{"formula": "Cd2ZnS3", "sg": "Imm2, orthorhombic", "xc": "DD-r²SCANH with spin-orbit coupling", "calculated band gap [eV]": 2.87}
{"formula": "Ge3TeS2", "sg": "P3m1", "xc": "HSE06", "calculated band gap [eV]": 0.79}
{"formula": "wolframite-type ScNbO4", "xc": "HSE06", "calculated band gap [eV]": 5.13, "lab value": "band gap = 4.8 eV (monoclinic wolframite-type, powder, UV-vis diffuse reflectance)"}
{"formula": "Sc3SbSe2", "sg": "P-3m1, trigonal", "xc": "r2SCAN", "calculated band gap [eV]": 0.00}
{"formula": "CdSc2S4", "sg": "Fd-3m", "xc": "HSE06", "calculated band gap [eV]": 1.97, "lab value": "band gap = 2.3 eV (spinel)"}
{"formula": "La4Ti3O12", "sg": "R-3, rhombohedral", "xc": "an optimally tuned hybrid with spin-orbit coupling", "calculated band gap [eV]": 4.81, "lab value": "band gap = 3.95 eV (powder, diffuse reflectance onset)"}
{"formula": "ordered Zr0.5Ti0.5O2", "sg": "P21212, orthorhombic", "xc": "DD-r²SCANH with spin-orbit coupling", "calculated band gap [eV]": 4.73, "lab value": "Zr0.5Ti0.5O2 (alloy, Pbcn): band gap = 3.65 eV (diffuse reflectance at room temperature)"}
{"formula": "SmMg2Si2", "sg": "P4/mmm, tetragonal", "xc": "r2SCAN", "remark": "4f levels left out", "calculated band gap [eV]": 0.00}
{"formula": "Ca2ZnN2", "sg": "I4/mmm", "xc": "r²SCAN+rVV10", "calculated band gap [eV]": 0.95, "lab value": "optical gap = 1.6 eV (roughly, an indirect gap, at 300 K, by diffuse reflectance, on a polycrystal)"}
{"formula": "CaLaAlO4", "sg": "I4mm, tetragonal", "xc": "HSEsol", "calculated band gap [eV]": 4.50}
{"formula": "Ag2InAlSe4", "sg": "I-4", "xc": "HSE06", "calculated band gap [eV]": 1.61}
{"formula": "BaSnF6", "sg": "R-3, rhombohedral", "xc": "HSE06", "calculated band gap [eV]": 7.84}
{"formula": "La24Al7SbO48", "sg": "Cm, monoclinic", "xc": "HSE06", "calculated band gap [eV]": 3.47}
{"formula": "Na2O2", "sg": "Immm", "xc": "HSE06", "calculated band gap [eV]": 3.93}
{"formula": "wurtz-stannite Li2CdGeS4", "xc": "HSE06", "calculated band gap [eV]": 3.51, "lab value": "optical gap = 3.1 eV (diffuse-reflectance spectroscopy)"}
{"formula": "cubic FeSe2", "xc": "HSE06", "calculated band gap [eV]": 1.58, "lab value": "FeSe2 (Pnnm): band gap = 0.9 eV"}
{"formula": "TaFeSi2", "sg": "Immm", "xc": "r2SCAN", "calculated band gap [eV]": 0.00}
{"formula": "Ca3Al8OsO16", "sg": "P1, triclinic", "xc": "HSE06", "calculated band gap [eV]": 2.21}
{"formula": "AgMg2InTe4", "sg": "I-42m, tetragonal", "xc": "G0W0 with spin-orbit coupling", "calculated band gap [eV]": 2.20}
{"formula": "MnSc2Se4", "sg": "Fd-3m, cubic", "xc": "r2SCAN", "calculated band gap [eV]": 1.29}
{"formula": "Ni3AlO6", "sg": "R3, rhombohedral", "xc": "r²SCANh", "calculated band gap [eV]": 1.14}
{"formula": "spinel CdIn2O4", "sg": "Fd-3m, cubic", "xc": "TASK", "calculated band gap [eV]": 2.62}
{"formula": "NbSeBr3", "sg": "P2/c", "case": "start: HSE06", "xc": "GW (G₀W₀@HSE06)", "calculated band gap [eV]": 2.22}
{"formula": "Cu3NbTe2S2", "sg": "Cmm2, orthorhombic", "xc": "HSE06", "calculated band gap [eV]": 1.70}